Q: What does r2SCAN meta-GGA give for spinel zinc cobaltite?
A: The shear modulus G is 92 GPa and the tensile modulus is 243 GPa.

Task: estimate the r2SCAN+rVV10 result for trigonal Ba2OSe (P3_121, no. 152).
Answer: shear modulus G 9 GPa and tensile modulus 24 GPa

Task: estimate the r2SCAN meta-GGA result for rhombohedral Ga2WN4 (gallium tungsten nitride) (R-3, no. 148).
Answer: shear modulus G 56 GPa and tensile modulus 150 GPa

Q: What does r2SCAN meta-GGA give for Sr2AuSi3 (P6/mmm)?
A: The shear modulus G is 52 GPa and the tensile modulus is 125 GPa.

Task: estimate the r2SCAN meta-GGA result for tetragonal Ti5Ge3 (titanium germanide) (I4/mcm, no. 140).
Answer: shear modulus G 82 GPa and tensile modulus 206 GPa

Q: What does r2SCAN+rVV10 give for monoclinic AgP3Se6 (C2, no. 5)?
A: The shear modulus G is 12 GPa and the tensile modulus is 30 GPa.

Task: estimate the r2SCAN+U result for monoclinic Mg8Ni3Mn2O13 (magnesium nickel manganese oxide) (Cm, no. 8).
Answer: shear modulus G 114 GPa and tensile modulus 281 GPa

Task: estimate the r2SCAN+rVV10 result for trigonal silicon telluride (Si2Te3) (P-31m, no. 162).
Answer: shear modulus G 15 GPa and tensile modulus 39 GPa

Q: What does r2SCAN+U give for rhombohedral MoO(OH) (R3m, no. 160)?
A: The shear modulus G is 35 GPa and the tensile modulus is 96 GPa.

Q: What does DFT (PBEsol) give for CrB2 (R-3m)?
A: The shear modulus G is 251 GPa and the tensile modulus is 588 GPa.
In experiments on CrB2 (P6/mmm), the shear modulus is 175 GPa (single crystal, 300 K, rectangular parallelepiped resonance) and the Young's modulus is 540 GPa.

Task: estimate the r2SCAN+rVV10 result for Sb4Se5S (R-3m).
Answer: shear modulus G 23 GPa and tensile modulus 56 GPa

Q: What does r2SCAN meta-GGA give for Rb3Ag (C2/m)?
A: The shear modulus G is 2 GPa and the tensile modulus is 4 GPa.

Task: estimate the r2SCAN meta-GGA result for Hf2TaCo20B6 (Fm-3m).
Answer: shear modulus G 112 GPa and tensile modulus 287 GPa

Q: What does r2SCAN meta-GGA give for AgScSe2 (P-3m1)?
A: The shear modulus G is 22 GPa and the tensile modulus is 59 GPa.

Q: What does DFT (PBEsol) give for rhombohedral YScSe2 (yttrium scandium selenide) (R-3m, no. 166)?
A: The shear modulus G is 38 GPa and the tensile modulus is 99 GPa.

Q: What does r2SCAN meta-GGA give for rhombohedral LiNiAl4As2 (lithium nickel aluminum arsenide) (R-3m, no. 166)?
A: The shear modulus G is 38 GPa and the tensile modulus is 94 GPa.

Task: estimate the r2SCAN meta-GGA result for rhombohedral Mg3Al4C4S (R-3m, no. 166).
Answer: shear modulus G 88 GPa and tensile modulus 217 GPa

Q: What does r2SCAN+rVV10 give for triclinic ordered CaSn0.5Si0.5O2I0.5Br0.5 (P-1, no. 2)?
A: The shear modulus G is 12 GPa and the tensile modulus is 33 GPa.

Task: estimate the r2SCAN meta-GGA result for monoclinic Sm5YN4 (samarium yttrium nitride) (P2/c, no. 13).
Answer: shear modulus G 43 GPa and tensile modulus 111 GPa

Task: estimate the r2SCAN meta-GGA result for monoclinic Na2SnGeS3 (Cm, no. 8).
Answer: shear modulus G 17 GPa and tensile modulus 42 GPa

Q: What does r2SCAN meta-GGA give for monoclinic lithium beryllium silicate (Li2BeSiO4) (P2_1/c, no. 14)?
A: The shear modulus G is 68 GPa and the tensile modulus is 171 GPa.

Q: What does r2SCAN meta-GGA give for hexagonal manganese sulfide (MnS) (P6_3/mmc, no. 194)?
A: The shear modulus G is 41 GPa and the tensile modulus is 105 GPa.

Q: What does r2SCAN meta-GGA give for monoclinic Ag2HgGeSeS3 (Cm, no. 8)?
A: The shear modulus G is 15 GPa and the tensile modulus is 42 GPa.

Q: What does r2SCAN+rVV10 give for trigonal CaMgTe2 (calcium magnesium telluride) (P-3m1, no. 164)?
A: The shear modulus G is 28 GPa and the tensile modulus is 69 GPa.